{"compound": "alpha-cesium tin iodide", "space_group": "No. 221", "method": "r²SCAN+SOC", "cell volume per atom [Å³ per atom]": 48.7, "lab value": "CsSnI3 (Pnma): volume 43.59 Å³/atom (300 K, diffraction)"}
{"compound": "Hf2Cd", "space_group": "No. 139", "method": "SevenNet-l3i5 (machine-learned potential)", "cell volume per atom [Å³ per atom]": 21.9}
{"compound": "BaPd2CSe", "space_group": "No. 99", "method": "LDA", "cell volume per atom [Å³ per atom]": 18.3}
{"compound": "GeSi3C3Sn", "space_group": "No. 156", "system": "under uniaxial strain of -1% in the [1-100] direction", "method": "PBEsol", "cell volume per atom [Å³ per atom]": 13.8}
{"compound": "Ba (barium)", "space_group": "No. 225", "method": "PBEsol+D3(BJ)", "cell volume per atom [Å³ per atom]": 51.7, "lab value": "Ba (Im-3m): volume 63.44 Å³/atom (300 K, diffraction)"}
{"compound": "GePbCSn", "space_group": "No. 156", "system": "external pressure of 2 GPa", "method": "rev-vdW-DF2", "cell volume per atom [Å³ per atom]": 22.3}
{"compound": "Al8P2As3Sb3", "space_group": "No. 156", "system": "under uniaxial strain of -2.4% in the [0001] direction", "method": "PBE", "cell volume per atom [Å³ per atom]": 24.8}
{"compound": "Mg2CdZnO4", "space_group": "Pm", "system": "-2% biaxial strain in the (001) plane", "method": "PBEsol", "cell volume per atom [Å³ per atom]": 12.6}
{"compound": "In2AlAs3", "space_group": "P3m1", "method": "MACE-MPA-0 (machine-learned potential)", "cell volume per atom [Å³ per atom]": 27.4}
{"compound": "Ga5Al3As2Sb6", "space_group": "Pm", "system": "+1.6% uniaxial strain along [010]", "method": "PET-OMat-S+D3(BJ) (machine-learned potential)", "cell volume per atom [Å³ per atom]": 27.6}
{"compound": "Al2PAs", "space_group": "No. 160", "method": "GFN1-xTB (tight binding)", "cell volume per atom [Å³ per atom]": 21.5}
{"compound": "Si2CGe", "space_group": "No. 160", "method": "r2SCAN", "cell volume per atom [Å³ per atom]": 15.2}
{"compound": "Ta2CuNiAl8", "space_group": "No. 123", "method": "SevenNet-l3i5 (machine-learned potential)", "cell volume per atom [Å³ per atom]": 18.4}
{"compound": "NbZr3Si4", "space_group": "No. 47", "method": "PBEsol", "cell volume per atom [Å³ per atom]": 17.3}
{"compound": "CuZr", "space_group": "No. 221", "system": "under uniaxial strain of -1% in the [110] direction", "method": "r2SCAN", "cell volume per atom [Å³ per atom]": 17.2}
{"compound": "ScInBN3", "space_group": "No. 164", "method": "PBE", "cell volume per atom [Å³ per atom]": 13.2}